orthorhombic TiCoPtAl (Pmmm)
functional: GGA-PBEsol
electronic DOS in a window of about ±0.2 eV centered on the Fermi energy: 0.750 states/eV per atom
mean Fermi speed: 3.105 10⁵ m/s
spin polarization near the Fermi level: 30.63 %
maximum site-projected spin moment: 0.722 μ_B

monoclinic Cu2InAlO4 (P2/m)
functional: PW91
enthalpy of formation: -1.55 eV per atom

Ag6InSn (P4/mmm), +3% biaxial strain in the (001) plane
functional: LDA
strain perpendicular to the (001) plane: -4.769 %

MnPd (Pm-3m)
functional: LAK
remark: not the ground state
electronic DOS in a window of about ±0.2 eV centered on the Fermi energy: 0.434 states/eV per atom
mean Fermi speed: 7.494 10⁵ m/s
spin polarization near the Fermi level: -38.02 %
maximum site-projected spin moment: 4.224 μ_B
measured: MnPd (CuAuI type, P4/mmm): ordered moment 4.4 μB (for Mn, 298 K, neutron diffraction)

trigonal MgCdZnO3 (P3m1), +1% (11-20) biaxial strain
functional: GW (G0W0 from PBE)
calculated minimum direct band gap: 2.239 eV

rhombohedral GaAlPSb (R3m)
functional: PBE+D4
volume per atom: 24.2 Å3/atom

NaLiS2 (P63/mmc)
functional: GGA-PBEsol
elastic modulus C33: 77.49 GPa
elastic modulus C44: 2.24 GPa
VRH Poisson's ratio: 0.403

CrTiN2 (P4/mmm), +2.4% uniaxial strain along [001]
functional: GGA-PBEsol
mean transverse strain ε_trans: -0.369 %

Al2SeS (P-6m2), on the lattice of Ga2SeS
functional: HSE
calculated energy gap: 1.84 eV

bismoclite (BiOCl), -1% [001] uniaxial strain
functional: PBE+D3(BJ)
remark: without LO-TO splitting
ω_max(Γ): 463 cm^-1

orthorhombic HfZrO4 (Pmmn), +2% (001) biaxial strain
functional: vdW-DF-cx
calculated energy gap: 3.73 eV

monoclinic Hf3TiN2 (Cc)
functional: GGA-PBE
electronic DOS in a window of about ±0.4 eV centered on the Fermi energy: 0.471 states/eV per atom

orthorhombic Cs2MnS2 (Ibam)
functional: GGA-PBE
volume per atom: 34.0 Å3/atom
measured: volume 33.54 Å³/atom (diffraction)

rhombohedral Ge2SeTe (R-3m)
functional: HSE06@PBE
calculated minimum direct band gap: 0.439 eV

tetragonal Fe2Co3Ni3 (P4mm), (001) plane strained biaxially by +3%, remaining dimensions unchanged
functional: GGA-PBEsol
average nearest-neighbour interatomic distance: 2.489 Å
minimum first-shell distance around Ni: 2.496 Å
first-shell Ni bond distance (max.): 2.540 Å

kappa-Fe3AlC
functional: PET-OMat-S (machine-learned potential)
enthalpy of formation: -0.20 eV per atom